Calculated properties

Formula, Symmetry, System, Functional, Remark, Result, experiment
SrZn2GaGe, "I4mm, no. 107", -, DFT-PBEsol, -, average DOS within approximately ±0.2 eV of the Fermi level 0.242 states/eV per atom; G_VRH 44.71 GPa; Young's modulus (Voigt–Reuss–Hill average) 108.5 GPa; elastic modulus C11 118.8 GPa; elastic modulus C12 27.03 GPa; elastic modulus C13 39.17 GPa, -
monoclinic NiP2, -, "+3% equibiaxial strain in (010), other strain components zero", M06-SX, "doubtful: the k-points may have missed a band edge, or a crossing of bands", calculated E_gap 1.4 eV, "unstrained NiP2 (C2/c): optical gap 0.73 eV (300 K, direct)"
YAg, "Cmcm, no. 63", -, BEEF-vdW, -, cell volume per atom 25 Å3/atom, YAg (Pm-3m): volume 23.70 Å³/atom (diffraction)
LiRuBr6, "R-3, no. 148", -, SevenNet-l3i5 (machine-learned potential), not the ground state, cell volume per atom 28 Å3/atom, -
Cs4PI, "R-3m, no. 166", -, DFT (r2SCAN), -, lowest optical phonon frequency at Γ (imaginary shown as negative) 23.99 cm^-1, -
CsVOBrCl3, "P1, no. 1", "biaxial ε∥ = -1%, (100) plane", DFT-PBEsol, -, cell volume per atom 28 Å3/atom, -
CuInAl4O8, "F-43m, no. 216", -, DFT-PBEsol, -, bulk modulus 189 GPa, -
PtTe2, "Pnnm, no. 58", -, DFT (r2SCAN), -, ρ_calc 9.576 g/cm^3; mean nearest-neighbor separation 2.723 Å; lattice parameter a 5.579 Å; b lattice parameter 6.724 Å; unit-cell edge length c 4.163 Å; mean distance d_avg of the 6 nearest atoms from the Pt site 2.734 Å, "PtTe2 (moncheite, P-3m1): density 10.16 g/cm³"
Y2Au2Ga, "Cmmm, no. 65", -, optPBE-vdW, without LO-TO splitting, ω_max(Γ) 164 cm^-1, -
Rh2AgZn3, Cmmm, -, BEEF-vdW, -, ΔHf -0.3 eV atom⁻¹, -
Ti4NbCo, "P4/mmm, no. 123", -, MACE-MPA-0 (machine-learned potential), doubtful: it relaxed to a cell whose proportions differ from the given one's by over 8%, lowest optical phonon frequency at Γ (imaginary shown as negative) 65.40 cm^-1, -
Co2NiCu3Sn6, "R-3, no. 148", -, SOGGA, -, calculated E_gap 0.0 eV, -